Simulation summary

Task: estimate the r²SCAN+D3(BJ) result for Sn3Si2GeN8 (Cm) (pressure: 10 GPa).
Answer: direction-averaged hole mass mh (harmonic mean) 0.709 m₀

Q: What does r²SCAN+D3(BJ) give for C6H6BIO2 (P-1) (pressure: 0.5 GPa)?
A: The direction-averaged hole mass mh (harmonic mean) is 3.070 m₀.

Task: estimate the MS0 result for Zr2N2O (I4/mmm) (remark: doubtful).
Answer: direction-averaged hole mass mh (harmonic mean) 0.675 m₀

Task: estimate the DFT-PBEsol result for CuNbO3 (R-3) (remark: doubtful).
Answer: direction-averaged hole mass mh (harmonic mean) 3.878 m₀

Q: What does SCAN give for hafnium germanate (HfGeO4) (P2_1/c)?
A: The direction-averaged hole mass mh (harmonic mean) is 1.836 m₀.

Q: What does HSEsol give for C18H8B2N4O4 (P-1) (remark: doubtful)?
A: The direction-averaged hole mass mh (harmonic mean) is 1.111 m₀.

Q: What does HLE17 give for Bi2GaS4I (C2/m) (remark: doubtful)?
A: The direction-averaged hole mass mh (harmonic mean) is 1.170 m₀.

Q: What does DFT-r2SCAN give for K4InBrCl4 (Cm) (biaxially strained by -1.2% in the (001) plane)?
A: The direction-averaged hole mass mh (harmonic mean) is 0.895 m₀, the strain-induced change in total energy is 1.267 meV/atom and the average in-plane stress (tensile positive) is -0.439 GPa.

Task: estimate the GFN1-xTB (tight binding) result for 3R-MoSe2 (R3m) (+1% uniaxial strain along [0001]) (remark: doubtful: it relaxed to a cell whose proportions differ from the given one's by over 8%).
Answer: direction-averaged hole mass mh (harmonic mean) 1.501 m₀, strain-induced change in total energy 0.382 meV/atom and uniaxial stress (+ tensile, − compressive) 0.573 GPa
As measured, MoSe2 (P63/mmc) has a hole mass of 0.6 m_e (monolayer, 80 K, micro-ARPES).

Q: What does r²SCAN+D4 give for Li4CdN2 (C2/m) (biaxially strained by -1.2% in the (0001) plane)?
A: The direction-averaged hole mass mh (harmonic mean) is 1.199 m₀, the median photon energy of the optical transitions is 3.932 eV, the strain-induced change in total energy is 1.492 meV/atom and the average in-plane stress (tensile positive) is -1.816 GPa.

Task: estimate the AM05 result for Ca4H6BrCl (C2/m) (uniaxial strain ε = +3% along [010]).
Answer: direction-averaged hole mass mh (harmonic mean) 0.212 m₀

Q: What does DFT-PBEsol give for InGaAl6P8 (Cm)?
A: The direction-averaged hole mass mh (harmonic mean) is 0.366 m₀.

Task: estimate the DFT (LDA) result for TiSi2O6 (C2) (+3.6% [001]/[010] shear strain) (remark: doubtful).
Answer: direction-averaged hole mass mh (harmonic mean) 2.386 m₀

Q: What does rev-vdW-DF2 give for Ge2SeTe (Pmn2_1) (remark: doubtful: the gap is so narrow that the bands may be inverted)?
A: The direction-averaged hole mass mh (harmonic mean) is 0.262 m₀.

Task: estimate the DFT (LDA) result for 1T-hafnium(IV) sulfide (uniaxial [0001] strain of +2%, laterally clamped).
Answer: direction-averaged hole mass mh (harmonic mean) 0.339 m₀

Task: estimate the DFT (LDA) result for C6H6F8O6 (C2/c) (pressure: 1 GPa).
Answer: direction-averaged hole mass mh (harmonic mean) 2.116 m₀